DFT results

PBEsol predicts that Fe3Co2Pt (Cmmm, #65) has a volume per atom of 11.7 Å³/atom. MACE-MPA-0 (machine-learned potential) gives C54-titanium disilicide a volume per atom of 14.0 Å³/atom. In experiments on it, the volume is 14.14 Å³/atom (diffraction). PBE gives Ta3Fe (Fm-3m) a volume per atom of 16.2 Å³/atom. MACE-MPA-0 (machine-learned potential) predicts that MgHg2 (I4/mmm, #139) has a volume per atom of 22.5 Å³/atom. When it is measured, the volume is 21.60 Å³/atom (diffraction). GFN1-xTB (tight binding) gives TaNbW2SeS7 (Pm, #6) a volume per atom of 17.0 Å³/atom. PBE predicts that Al3GaP4 (P-43m) has a volume per atom of 20.9 Å³/atom. PET-OMAD-S (machine-learned potential) gives In4Ga4Sb3AsBi4 (R3m, #160) a volume per atom of 32.4 Å³/atom. PBEsol predicts that Si2CGe (R3m, #160) has a volume per atom of 14.7 Å³/atom. PBE gives NbW2 (Cmmm, #65) a volume per atom of 16.7 Å³/atom. PET-OMAD-S (machine-learned potential) gives ScTa3Re2 (Imm2, #44) a volume per atom of 17.7 Å³/atom. r2SCAN predicts that Pd2SiGe (Pmc21, #26) has a volume per atom of 15.5 Å³/atom. r2SCAN gives AuAg3In2 (Pm, #6) a volume per atom of 18.9 Å³/atom. PBEsol gives CuInW2O8 (C2/c) a volume per atom of 11.5 Å³/atom. In experiments on it, the volume is 11.68 Å³/atom (diffraction). SevenNet-l3i5+D3(BJ) (machine-learned potential) predicts that CaAl2Si2-type BaCd2As2 has a volume per atom of 27.2 Å³/atom. PET-OMat-S (machine-learned potential) gives TaVN (P4/nmm, #129) a volume per atom of 11.8 Å³/atom. SevenNet-0 (machine-learned potential) predicts that magnesium metasilicate (C2/m, #12) has a volume per atom of 10.4 Å³/atom. Experimentally, MgSiO3 (Pbca) has a volume of 10.42 Å³/atom (diffraction). MACE-MPA-0 (machine-learned potential) gives MgHg2S2Se (P3m1) a volume per atom of 27.1 Å³/atom. LDA predicts that BaNbO3 (Pm-3m, #221) has a volume per atom of 13.2 Å³/atom. Measurements on BaNbO3 (Pm-3m) find a volume of 13.18 Å³/atom (diffraction). r2SCAN predicts that 3C-gallium(III) phosphide has a volume per atom of 20.6 Å³/atom. As measured, it has a volume of 20.24 Å³/atom (diffraction). r2SCAN predicts that Ga3Al2InN6 (P31m, #157) has a volume per atom of 11.6 Å³/atom. PET-OMat-S (machine-learned potential) predicts that PdNiGeSi (Pmn21) has a volume per atom of 14.4 Å³/atom. PBEsol predicts that NbTiN2 (P4/mmm, #123) has a volume per atom of 9.9 Å³/atom. LDA predicts that sphalerite-type cadmium selenide has a volume per atom of 27.5 Å³/atom. As measured, CdSe (P63mc) has a volume of 28.05 Å³/atom (diffraction). PET-OMat-S (machine-learned potential) predicts that zinc-blende AlP (F-43m) has a volume per atom of 20.9 Å³/atom. PET-MAD-S 1.6 (machine-learned potential) gives TiCu (P-6m2) a volume per atom of 14.0 Å³/atom. As measured, TiCu (P4/mmm) has a volume of 14.08 Å³/atom (diffraction). SevenNet-l3i5+D3(BJ) (machine-learned potential) gives In3Al3S2Se4 (Cm) a volume per atom of 26.0 Å³/atom. revPBE+D3(BJ) predicts that cubic caesium cadmium chloride (Pm-3m, #221) has a volume per atom of 30.0 Å³/atom. In experiments on CsCdCl3 (Pm-3m), the volume is 28.12 Å³/atom (diffraction). PBE predicts that ferroelectric orthorhombic hafnium dioxide has a volume per atom of 11.3 Å³/atom. Experiment gives HfO2 (P21/c) a volume of 11.53 Å³/atom (diffraction). PET-OMat-S (machine-learned potential) predicts that HfZrTiCN2 (Amm2, #38) has a volume per atom of 11.5 Å³/atom. PBEsol gives SnGeS3Se (C2/m, #12) a volume per atom of 22.0 Å³/atom. PBE gives Li2Sn5 (P4/mbm, #127) a volume per atom of 24.5 Å³/atom. In experiments on Li2Sn5 (P4/mbm), the volume is 23.56 Å³/atom (diffraction). PBEsol predicts that CdHgSSe (R3m, #160) has a volume per atom of 26.8 Å³/atom.